Computed values

At the HSE06 level, Rb3CeAc2Se6 (space group C2/m, No. 12) shows a theoretical band gap of 3.2 eV.
At the r2SCAN with spin–orbit coupling level, C6H2Cl3OTl (space group C2/c) shows a valence spin splitting of 0.00 meV, a valence spin splitting coefficient α of 0.00 eV Å, a conduction spin splitting of 0.00 meV and a conduction spin splitting coefficient α of 0.00 eV Å.
According to r2SCAN, Pd4Pt3P2 (space group P-1, No. 2) has a unscreened plasma energy of free electrons of 3.08 eV, a least unscreened plasma energy over polarisations of 2.81 eV, a lowest plasmon of 18.74 eV, a plasmonic quality −ε1/ε2 at 633 nm of 0.14, a sunlight absorbed by an opaque piece of 42 % and a daylight through a 10 nm film of 26 %.
At the r2SCAN+rVV10 level, AuGa2Cl8 (space group C2/m, No. 12) shows a hole mass (at 12° from [101]) of 13 m_e.
At the r2SCAN level, Sc3Ni8Cu (space group R3m) shows a reflectance (450 nm) of 56 %, a reflectance (550 nm) of 60 %, a reflectance (633 nm) of 66 % and a reflectance (650 nm) of 67 %.
At the r2SCAN level, Ag2Ga2Bi (space group I4/mmm, No. 139) shows an absorption of a small sphere in water (400 to 700 nm) of 9.3 μm²/μm³ and an absorption of a small sphere in water (700 to 1350 nm) of 2.8 μm²/μm³.
At the r2SCAN level, Y2Pd3CuAl4 (space group P-4m2, No. 115) shows a states at the Fermi level of 0.61 per eV per atom.
According to r2SCAN+rVV10, CsCeAuSe3 (space group Cmcm) has a field gradient Vzz (Cs) of 5.76 ×10²¹ V/m², a field gradient's asymmetry (Cs) of 0.49, a quadrupole coupling size (Cs) of 0.477 MHz and a highest NQR line (Cs) of 0.100 MHz.
According to r2SCAN+rVV10, Cs2AgVS4 (space group Fddd, No. 70) has an electron density of states mass of 6.9 m_e, an effective density of conduction states at 300 K of 4.5e+20 per cm³, a distance to the next conduction band of 0.00 eV, a hole mass of 1.8 m_e, a hole density of states mass of 4.6 m_e and an effective density of valence states at 300 K of 2.5e+20 per cm³.
At the r2SCAN level, Pd9Bi2Sb (space group P4/mmm, No. 123) shows a resistivity times mean free path along worst axis of 12.9 ×10⁻¹⁶ Ω m².
According to r2SCAN, Y6Al3S14 (space group P3, No. 143) has a hydrostatic bulk modulus of 65.9 GPa.
At the r2SCAN level, Ca4In5Ga2 (space group P2/m, No. 10) shows a resistivity times mean free path along worst axis of 25.3 ×10⁻¹⁶ Ω m².
At the r2SCAN level, YCo9Si4 (space group I4/mcm, No. 140) shows a magnetic moment of 0.7 μB/atom. Measurements on YCo9Si4 (I4/mcm) find a net moment of 0.114 μB/atom (roughly, at 2 K, from an Arrott plot of magnetisation, on a polycrystal).
According to r2SCAN, Ca2Rh3PtSb4 (space group P-4m2) has a mean Bader charge (Ca) of 1.46 e, a mean Bader charge (Rh) of -0.84 e, a mean Bader charge (Pt) of -0.99 e and a mean Bader charge (Sb) of 0.15 e.
At the r2SCAN level, LaAuAl (space group P-6m2) shows an interband ε2 (3 eV) of 8.2 and an interband ε2 (5 eV) of 7.3.
At the r2SCAN level, BaMnNiAs2 (space group I-4m2) shows a nearest neighbours (Mn–As) of 2.43 Å, a nearest neighbours (Ni–As) of 2.43 Å and a nearest neighbours (Ba–As) of 3.45 Å.